DFT results

We ran r2SCAN+rVV10 on Te2SO7 in Pmn2_1, no. 31 and found that its volume is 13.7 A^3/atom. In experiments on it, the volume is 14.33 Å³/atom (diffraction).
When Cr at the Sn position (Cr_{Sn}) in LiNbO3-type ZnSnO3 in R3c, no. 161 is calculated with r2SCAN with HSE06 band edges, the double donor level (2+/+) above E_v is 1.25 eV, the double donor level (2+/+) below E_c is 1.90 eV, the donor level (+/0) above E_v is 1.46 eV, the donor level (+/0) below E_c is 1.68 eV, the acceptor level (0/-) above E_v is 2.10 eV and the acceptor level (0/-) below E_c is 1.04 eV.
When SrZrSi2O7 (30-2) in P2_1/c, no. 14 (SrZrSiO4 termination above O, from the bulk band edges) is calculated with HSE06, the valence band maximum below the vacuum level is 7.55 eV.
When a Ho dopant on a Na site in O3-NaRhO<sub>2</sub> is calculated with HSE06 (remark: further charges may be stable; 4f levels left out), the double donor level (2+/+) above E_v is 1.99 eV and the double donor level (2+/+) below E_c is 1.23 eV.
We ran r2SCAN on a random solid solution of (Ga0.875Al0.125)2Se3 in Cc, no. 9 and found that its avg. NN spacing (Ga–Se) is 2.43 Å and its avg. NN spacing (Al–Se) is 2.41 Å.
When Ga at the Ge position (Ga_{Ge}) in phenacite-type Ge3N4 is calculated with r2SCAN with HSE06 band edges (remark: further charges may be stable), the number of unpaired electrons (q = 0) is 1 and the number of unpaired electrons (q = -1) is 0.00.
We ran r2SCAN+rVV10 with HSE06 band edges on a Zn antisite on the Mg site (Zn_{Mg}) in ordered Mg0.5Cd0.25Zn0.25Se in I-42m, no. 121 (growth conditions giving the lowest defect formation energy) and found that its defect formation energy of the +2 charge state for E_F at the valence band edge is 0.54 eV and its defect formation energy of the 0 charge state for E_F at the valence band edge is 0.02 eV.
We ran r2SCAN on an excess electron self-trapped as a small polaron in Nb2Ir2GaSb in I-42d, no. 122 (remark: no self-trapped carrier was found) and found that its E_trap is 0.00 eV.